Computed values

GdGaO3 (C2/m)
functional: SevenNet-l3i5 (machine-learned potential)
remark: without LO-TO splitting
highest Γ-point phonon frequency: 668 1/cm

trigonal NbTaVC3 (P3m1)
functional: PET-OMat-S (machine-learned potential)
remark: without LO-TO splitting
highest Γ-point phonon frequency: 633 1/cm

tetragonal SnCuO2 (P4mm)
functional: LDA
remark: without LO-TO splitting
highest Γ-point phonon frequency: 560 1/cm

rhombohedral WCa3O6 (R-3)
functional: PBEsol
remark: without LO-TO splitting
highest Γ-point phonon frequency: 795 1/cm
measured: WCa3O6 (P21/c): highest zone-centre phonon = 811 cm⁻¹ (powder, Raman)

SnO, 2D sheet
functional: LDA
remark: without LO-TO splitting
highest Γ-point phonon frequency: 541 1/cm

L12 Pt3Mn
functional: PET-OMat-S (machine-learned potential)
remark: without LO-TO splitting
highest Γ-point phonon frequency: 196 1/cm

monoclinic CrMoO6 (Pm)
functional: PET-OMAD-S+D3(BJ) (machine-learned potential)
remark: without LO-TO splitting
highest Γ-point phonon frequency: 1043 1/cm

tetragonal Al5P4As (I-4), on the lattice of Al5P4Sb
functional: PBEsol
remark: without LO-TO splitting
highest Γ-point phonon frequency: 405 1/cm